Computed values

crystal  space group  case  method  remark  result  observed
CaPtLi2  P4/mmm, #123  -  r²SCAN  -  E_f -0.40 eV/atom  -
RbCs2As  Fm-3m, #225  -  r²SCAN  -  frequency of the lowest Γ-point optical mode (negative values denote imaginary frequencies) 45.88 1/cm  -
K3TlF4  Pm-3m, #221  -  r²SCAN  -  volume per atom 19.6 Å3/atom  -
caesium auride  Fm-3m, #225  -  SevenNet-0 (machine-learned potential)  -  volume per atom 53.1 Å3/atom  CsAu (Pm-3m): volume = 38.71 Å³/atom (diffraction)
WTa2Al  P4_2/mmc, #131  -  LDA  -  N(E) within ~0.2 eV of EF 1.177 states/eV per atom  -
Ra3Sr3S2O4  P-1  -  LDA  doubtful: it includes the strain energy of another functional's geometry  E_f -2.50 eV/atom  -
BaBi2ZrO6  R-3, #148  P = 1.5 GPa  GLLB-SC  -  theoretical Eg 5.04 eV  -
Zr2AlC  P6_3/mmc, #194  with the lattice vectors of Ti2AlC  HSE06  -  theoretical Eg 0.00 eV  -
BaMn2Ge2  I4/mmm, #139  -  PBEsol+DMFT  -  largest persistent d-electron local moment in the paramagnet 2.486 μB; largest instantaneous d-shell magnetic moment 2.962 μB  -
LaLuV2O8  I-4m2, #119  ε_biax = +1% in the (001) plane  r²SCAN  -  lattice parameter a 7.320 Å; lattice parameter c 6.343 Å; ρ_calc 5.313 g/cm3; average distance from each atom to its closest neighbor 1.826 Å; minimum first-shell distance around La 2.424 Å; longest La bond length in the first coordination shell 2.530 Å  -
SrPtO3  Cmcm, #63  -  LDA  -  volume per atom 12.0 Å3/atom  -
ZrHf3CN3  Amm2, #38  -  rSCAN  doubtful: it includes the strain energy of another functional's geometry  E_f -1.84 eV/atom  -
ZnAgVO4  I-4, #82  -  r²SCAN  doubtful  effective mass of electrons 2.10 m_e  -
Mo2RuAl  P4mm, #99  -  r2SCAN+D3(BJ)-ATM  -  volume per atom 14.6 Å3/atom  -
silver(I) hexafluoroantimonate  R-3, #148  -  PBEsol+D3(BJ)  -  frequency of the lowest Γ-point optical mode (negative values denote imaginary frequencies) 74.53 1/cm  -
AuAl6Si2  P-62m, #189  -  r²SCAN  doubtful  N(E) within ~0.2 eV of EF 0.325 states/eV per atom  -
Pd2Au  I4/mmm, #139  -  r²SCAN  -  frequency of the lowest Γ-point optical mode (negative values denote imaginary frequencies) 94.67 1/cm  -
zinc carbodiimide  I-42d, #122  P = 6 GPa  AM05+U  -  theoretical Eg 4.02 eV  ZnCN2 (I-42d) at ambient pressure: band gap = 4.32 eV (indirect gap)
B4NP3  P3m1, #156  -  vdW-DF3-opt2  -  volume per atom 10.3 Å3/atom  -
InCu2Sb  R-3m, #166  -  r²SCAN  -  ρ_calc 7.808 g/cm3; average distance from each atom to its closest neighbor 2.690 Å; lattice parameter a 4.097 Å; lattice parameter c 15.96 Å; mean Cu-site bond distance (CN = 6) 2.715 Å  -
In4AlP4As  Imm2  +1.5% biaxial strain in the (010) plane  HSE06  -  longest Al bond length in the first coordination shell 2.481 Å; strain along the (010) plane normal -0.931 %  -
CsZn2BO3Cl2  R32, #155  -  PBEsol  -  orientationally averaged effective hole mass (harmonic average) 1.992 m_e; Voigt–Reuss–Hill shear modulus 13.77 GPa; Young's modulus E in the Hill approximation 36.56 GPa; elastic stiffness constant C11 90.19 GPa; elastic stiffness constant C12 38.15 GPa  -
LaAuGa6  P4/mmm, #123  P = 20 GPa  r²SCAN  -  change in cell volume -15.03 %  -
CaAu2Si  R-3m, #166  -  optB88-vdW  -  volume per atom 21.5 Å3/atom  -